{"compound": "CCl3F3Si", "space_group": "C2/m", "method": "HSE06+D3", "electron effective mass [m_0]": 1.31}
{"compound": "Ba2FeTaO6", "space_group": "P4/mmm", "system": "-1.6% biaxial strain in the (001) plane", "method": "hybrid DFT (HSE06)", "remark": "not the ground state", "maximum local spin moment [μ_B]": 4.233}
{"compound": "Sn3C6Si5", "space_group": "R3m", "method": "PET-MAD-S 1.6 (machine-learned potential)", "heat of formation [eV/atom]": 0.8}
{"compound": "LiTlO", "space_group": "Pmmn", "method": "DFT-PBEsol", "heat of formation [eV/atom]": -1.2}
{"compound": "L10 PtFe", "method": "optB88-vdW", "remark": "not the ground state", "magnetization M [μB/atom]": 0.0, "observed": "net moment 1.7 μB/atom"}
{"compound": "CaN6", "space_group": "Fddd", "system": "under biaxial strain of -3.6% in the (100) plane", "method": "DFT-PBEsol", "electron effective mass [m_0]": 0.79}
{"compound": "In4NSb3", "space_group": "I222", "system": "at 4 GPa", "method": "DFT-PBEsol", "lattice parameter a [angstrom]": 3.214, "unit-cell edge length b [angstrom]": 7.591, "c-axis length [angstrom]": 14.53, "crystal density [g/cm^3]": 7.855, "⟨dNN⟩ [angstrom]": 2.494, "shortest center-to-vertex distance in the Sb coordination polyhedron [angstrom]": 2.896}
{"compound": "wurtzite InN", "space_group": "P63mc", "method": "DFT-PBEsol", "remark": "without LO-TO splitting", "highest phonon wavenumber at q = 0 (without LO–TO splitting) [cm-1]": 561, "observed": "InN (F-43m): highest zone-centre phonon 457 cm⁻¹ (film, Raman scattering)"}
{"compound": "β-O", "space_group": "R-3m", "system": "+2% biaxial strain in the (0001) plane, other dimensions held", "method": "r2SCAN+D3(BJ)", "remark": "doubtful: two programs disagree under rVV10", "harmonic mean of the directional hole effective masses [m_0]": 4.977}
{"compound": "Ir7Sb", "space_group": "Fm-3m", "method": "DFT (r2SCAN)", "crystal density [g/cm^3]": 20.43, "⟨dNN⟩ [angstrom]": 2.763, "lattice parameter a [angstrom]": 7.814, "mean Ir-site bond distance (CN = 12) [angstrom]": 2.763}
{"compound": "Pb2Cr3As2O2", "space_group": "I-4m2", "system": "under biaxial strain of -3% in the (001) plane", "method": "DFT (LDA)", "mean density of states in a window of roughly ±0.2 eV centred on EF [states/eV per atom]": 0.649, "spin polarization near the Fermi level [%]": 30.62, "maximum local spin moment [μ_B]": 2.946}
{"compound": "massicot (PbO)", "method": "DFT (r2SCAN)", "median energy of optical transitions [eV]": 5.210}
{"compound": "Mn2CrSi", "space_group": "I4/mmm", "method": "DFT-PBEsol", "remark": "doubtful", "crystal density [g/cm^3]": 7.176, "⟨dNN⟩ [angstrom]": 2.406, "lattice parameter a [angstrom]": 3.944, "c-axis length [angstrom]": 11.30, "mean Cr-site bond distance (CN = 8) [angstrom]": 2.447}
{"compound": "CoFe3Ni4", "space_group": "P4/mmm", "system": "+1.5% shear deformation between [100] and [001]", "method": "AM05", "mean density of states in a window of roughly ±0.2 eV centred on EF [states/eV per atom]": 0.771, "spin polarization near the Fermi level [%]": -45.66, "maximum local spin moment [μ_B]": 2.479}
{"compound": "BeHgZn2Se4", "space_group": "R3m", "method": "DFT-PBEsol", "remark": "without LO-TO splitting", "highest phonon wavenumber at q = 0 (without LO–TO splitting) [cm-1]": 515}
{"compound": "Y2CoNi4Si3", "space_group": "P-4m2", "system": "+1% uniaxial strain along [100]", "method": "DFT-PBEsol", "calculated electronic band gap [eV]": 0.0}